DFT results

Crystal; Space group; System; measured; Method; Atomic volume [Å3/atom]
ZnSnP₁₄; Pnma, orthorhombic; -1.5% [010] uniaxial strain; -; WC; 19.4
InSb; -; -0.8% (110) biaxial strain; unstrained InSb (F-43m): volume = 33.85 Å³/atom (diffraction); TPSS; 35.5
ordered WGe₀.₇₅Si₁.₂₅; Cm, monoclinic; +1.2% (010) biaxial strain; -; AM05; 14.2
Ti₅CoZn₄; P4/mmm, tetragonal; -; -; r2SCAN+rVV10; 14.6
ordered CaMgSi₀.₅Ge₀.₅; P2₁/m, monoclinic; -; -; r²SCAN; 22.9
MoCo₄Al₅; P4/mmm, tetragonal; -; -; HSE03; 11.9
In3VO7; R3m; +2% biaxial strain in the (0001) plane; -; HSE06; 15.1
GeRuSi; Pnma, orthorhombic; -; -; r²SCAN; 14.8
SrNi2SiGe; I4mm; -; -; TM; 16.7
SbAs₃Se₆; P2₁/m, monoclinic; -0.8% [100] uniaxial strain; -; rev-vdW-DF2; 25.2
Cu2AlGaO4; P-6m2; -; -; r2SCAN+D3(BJ)-ATM; 10.3
Co₂₁NiPt₂; Immm, orthorhombic; -; -; GGA-PBEsol; 10.9
rhombohedral LaAlO₃; R3̄c, rhombohedral; -1% (101̄0) biaxial strain; unstrained LaAlO3 (R-3c): volume = 10.85 Å³/atom (diffraction); PET-OMat-S (machine-learned potential); 11.0
SnH4; C2/c; -; -; rev-vdW-DF2; 15.4
HfZr2S6; C2/m; -; -; rev-vdW-DF2; 22.2
PbInN; P4/nmm, tetragonal; -; -; r2SCAN+rVV10; 20.1